Computed values

Formula & Space group & System & Theory & Remark & Result & experiment \\
\hline
LuFe2O4 & Pm & - & HSE & - & calculated E_g^dir 1.58 eV & LuFe2O4 (R-3m): optical gap 0.5 eV (roughly, the onset of charge transfer from Fe²⁺ to Fe³⁺, at an unstated temperature, from optical transmittance, on a single crystal) \\
NaPu2Cl6 & No. 136 & - & r2SCAN+rVV10 & - & average volume per atom 30 Å3/atom & - \\
NaCdAuTe2 & Pccm & - & r2SCAN+rVV10 & - & energy offset between the first and second valence bands 0.00 eV & - \\
Sc4Ag3Sn & No. 123 & - & r²SCAN & metallic, and in good metals electrons carry most of the heat & B/G 2.49; v_l 4.60 km/s; speed of sound (transverse waves) 2.35 km/s; mean sound velocity v_m 2.63 km/s; θ_Debye 286 K; minimum lattice thermal conductivity 0.69 W/m-K & - \\
RbNa2AuO2 & No. 58 & - & r²SCAN & - & shear modulus μ 19.1 GPa; Young's modulus 48.5 GPa; Poisson ratio (ν) 0.27; density 5.31 g/cc; incompressibility K 32.4 GPa; universal anisotropy index (5G_V/G_R + K_V/K_R − 6) 1.6 & - \\
C14H21NO & No. 4 & - & r2SCAN+rVV10 & - & electric field gradient V_zz at O -17.2 ×10²¹ V/m²; O quadrupolar asymmetry parameter η_Q 0.22; unsigned quadrupole coupling constant (QCC) of O 10.7 MHz; highest NQR transition frequency for O 3.17 MHz; electric field gradient V_zz at N -11.3 ×10²¹ V/m²; N quadrupolar asymmetry parameter η_Q 0.01 & - \\
C12H26Br2N2O2 & P-1 & - & r2SCAN+rVV10 shifted to the HSE06 gap & - & E_onset (direct absorption, α = 1/μm) 6.47 eV; calculated absorption edge offset above E_g 0.06 eV; E_onset (direct absorption, α = 10/μm) 6.91 eV; direct optical absorption coefficient α at λ = 589 nm 0.00 per μm; maximum theoretical PV efficiency for a 0.5-micrometer-thick absorber (direct absorption only) 0.0 % & - \\
GeHSe & No. 71 & - & r2SCAN+rVV10 & - & average volume per atom 21 Å3/atom & - \\
Ce4MnBr5 & C2/m & - & r2SCAN+rVV10 & - & average volume per atom 33 Å3/atom & - \\
RbLiCd2Cl6 & C2/c & - & r2SCAN+rVV10 & - & ⟨V_Bader⟩(Rb) 26.4 Å3; ⟨V_Bader⟩(Li) 3.6 Å3; ⟨V_Bader⟩(Cd) 20.1 Å3; ⟨V_Bader⟩(Cl) 35.0 Å3 & - \\
Sc4Rh2CuAg & R-3m & - & r²SCAN & - & electric field gradient V_zz at Rh -0.38 ×10²¹ V/m²; Rh quadrupolar asymmetry parameter η_Q 0.00; electric field gradient V_zz at Cu 0.44 ×10²¹ V/m²; Cu quadrupolar asymmetry parameter η_Q 0.00; unsigned quadrupole coupling constant (QCC) of Cu 2.36 MHz; highest NQR transition frequency for Cu 1.18 MHz & - \\
LaCoN3 & P-1 & - & HSE & - & calculated energy gap 0.9 eV & - \\
Rh6Zn5In & Immm & - & r²SCAN & - & resistivity × MFP, worst axis 9.99 ×10⁻¹⁶ Ω m² & - \\
CsCuCdCl6 & P312 & - & r2SCAN+rVV10 & - & closest Cu–Cl contact distance 2.35 Å; closest Cd–Cl contact distance 2.61 Å; closest Cs–Cl contact distance 3.41 Å & - \\
FeNi5Zn2 & I4/mmm & - & r²SCAN & - & calculated energy gap 0.0 eV & - \\
Cs2(O2)F6 & No. 1 & - & r²SCAN & - & energy offset between the first and second valence bands 0.34 eV & - \\
VFeCoZn & No. 216 & - & r²SCAN & - & free-carrier plasma energy without interband screening 2.89 eV; lowest plasmon energy ħω_pl 15.94 eV; solar energy absorption of an opaque layer 40 %; luminous transmittance T_lum for a 10 nm thin film 13 %; mean interband ε″ (800–2500 nm) 40 & - \\
K5U2O4F9 & No. 15 & - & r²SCAN & - & K 3p orbital occupancy per atom 6.0; K 3p-band center vs. VBM (occupied states) -10.32 eV; U 6d orbital occupancy per atom 1.6; U 6d-band center vs. VBM (occupied states) -2.89 eV; U 5f orbital occupancy per atom 2.5; U 5f-band center vs. VBM (occupied states) -1.43 eV & - \\
Y5Ir4Zn & No. 123 & 193Ir Mössbauer effect & r²SCAN & - & mean IS (vs. metallic Ir) 1.46 mm/s & - \\
LaNi2O4 & No. 15 & - & r2SCAN+U & - & hole effective mass at 8° from the c* axis 2.4 mₑ; hole eff. mass (8° from a) 7.6 mₑ; hole effective mass along the b axis 9.8 mₑ & - \\
Rb2H7P3O9 & P-1 & - & r²SCAN & - & O 2p orbital occupancy per atom 5.0; O 2p-band center vs. VBM (occupied states) -2.20 eV & - \\
Sr2FeTcO6 & No. 87 & - & r2SCAN+U & - & absorption cross section per unit volume of a small sphere in water from 400 to 700 nm 8.4 μm²/μm³; absorption cross section per unit volume of a small sphere in water from 700 to 1350 nm 2.7 μm²/μm³ & - \\
C12H9Ag3As2N2O12 & No. 2 & - & r2SCAN+rVV10 & - & effective mass of electrons 12.00 mₑ & - \\
FeBeSi & No. 107 & - & r²SCAN & - & effective mass of electrons 1.50 mₑ & - \\